Computed values

LaHI2, neutral La vacancy in a sheet, 64-atom cell by r2SCAN → theoretical widest band gap in the vicinity of the Fermi level 1.756 eV, theoretical highest occupied to lowest unoccupied eigenvalue gap 1.028 eV
n = 2 Ruddlesden–Popper Ti$_{2}$Sr$_{3}$O$_{7}$, molybdenum replacing strontium ($\mathrm{Mo_{Sr}}$) (12-fold site), 1 out of 12 by DD-r2SCANH → theoretical widest band gap in the vicinity of the Fermi level 2.092 eV, theoretical highest occupied to lowest unoccupied eigenvalue gap 1.721 eV, net spin magnetisation per cell 4 μB, largest local spin magnetic moment μ$_{spin}$ 2.811 μB [measured: undoped Ti2Sr3O7 (I4/mmm): optical gap = 3.22 eV (taken as an indirect gap, at an unstated temperature, by photocurrent spectroscopy)]